Simulation summary

| Formula | Symmetry | System | expt. | Theory | Remark | Result |
|---|---|---|---|---|---|---|
| Pt2CdSn | P-6m2 | (11-20) surface, 4.1 Å film | - | DFT (PBE) | - | theoretical E_gap 0.0 eV |
| hexagonal WS2 | P6_3/mmc | nanosheet, 4-layer slab | WS2 (P63/mmc): optical gap = 2.01 eV (nanostructure, 1 layer, photoluminescence) | rev-vdW-DF2 | - | theoretical E_gap 1.0 eV |
| rhombohedral SnPbSe2 | R-3m | neutral V_Se, 28 atoms per supercell, pure elements as reference | - | DFT (PBE) | doubtful: it includes the strain energy of another functional's geometry | E_f 1.9 eV |
| monoclinic TiZr3Si4 | Pm | In_Si (site 2 of 4), on 1 of 16 sublattice sites | - | MACE-MPA-0 (machine-learned potential) | - | substitution energy E_sub 2.1 eV |
| orthorhombic BiSeCl (010) surface | Pnma | 8.3-Å-thick slab | - | MS2 | - | theoretical minimum vertical band gap 2.308 eV |
| monoclinic GaInO3 (100) surface | C2/m | 12.9-Å-thick slab | - | DFT (PBE) | - | EA 5.0 eV |
| trigonal ZrAsBr | P3m1 | nanosheet, 3-layer slab | - | DFT (r2SCAN) | - | theoretical E_gap 0.3 eV |
| B20 MnSi (001) surface | - | 6.7-Å-thick slab | - | DFT (PBEsol) | - | mean density of states in a window of roughly ±0.2 eV centred on E_F 0.603 states/eV per atom; spin polarization around the Fermi energy -38.20 %; largest local spin magnetic moment μ_spin 2.698 μB |
| beta-AlNi (110) surface | - | 10.1-Å-thick slab | - | DFT (PBE) | - | γ_surf 1.7 J m-2 |
| cubic CdF2 (110) surface | - | 3.9-Å-thick slab | bulk CdF2 (Fm-3m): band gap = 8.0 eV (approximate value) | HSE06@PBE | - | theoretical E_gap 5.2 eV |
| trigonal TaWS3Se | P3m1 | - | - | PBE+D3(BJ) | - | mean density of states in a window of roughly ±0.4 eV centred on E_F 0.357 states/eV per atom |
| trigonal WTiN (11-20) surface | P3m1 | 7.5-Å-thick slab | - | DFT (PBE) | - | mean density of states in a window of roughly ±0.2 eV centred on E_F 0.682 states/eV per atom |
| HgPd | - | (110)-oriented slab, about 11 Å thick, with indium in place of the outermost mercury | - | DFT (PBE) | - | work function 4.2 eV |
| Mg2Zn3Te5 | R3m | (010) surface, 4.4 Å film | - | r²SCAN+D4 | - | EA 2.7 eV |
| 8H-ZnS | - | Br_S (site 4 of 4), on 1 of 24 sublattice sites | - | DFT (PBEsol) | - | substitution energy E_sub 2.0 eV |
| zinc-blende SiGe | - | - | - | revPBE | - | highest Γ-point phonon frequency of the simulation cell 398.6 cm^-1 |
| rhombohedral MoS2 | - | nanosheet, 4-layer slab | - | MACE-MPA-0+D3(BJ) (machine-learned potential) | - | cleaving energy 0.6 J m-2 |
| trigonal Pb3BrI5 | P3m1 | Se_I (site 1 of 5), on 1 of 20 sublattice sites | - | optB88-vdW | - | total spin magnetic moment of the cell 1 μB; largest local spin magnetic moment μ_spin 0.246 μB |
| Sn5C4Ge | Cm | neutral C vacancy (site 4 of 4), 30-atom cell | - | r²SCAN+rVV10 | - | mean density of states in a window of roughly ±0.4 eV centred on E_F 0.213 states/eV per atom |
| hexagonal Sn (0001) surface | P6_3/mmc | 23.0 Å thick hydrogen-passivated film | - | DFT (PBE) | - | surface formation energy with respect to the bulk and H2 molecules 0.373 J m-2 |
| trigonal ZrHf2S3Se3 | P3m1 | - | - | rev-vdW-DF2 | - | unit-cell edge length a 3.684 angstrom; unit cell dimension c 17.99 angstrom |
| pyrite-type SnO2 | Pa-3 | - | SnO2 (P42/mnm): band gap = 3.5 eV (approximate) | RPBE | - | theoretical E_gap 0.9 eV |
| Zr2Ti2NbN5 | Immm | (010) surface, 4.4 Å film | - | DFT (PBEsol) | - | work function 2.8 eV |
| trigonal Cd2BaP2 (11-20) surface | P-3m1 | 6.7-Å-thick slab | - | HSE06@PBE | - | EA 3.1 eV |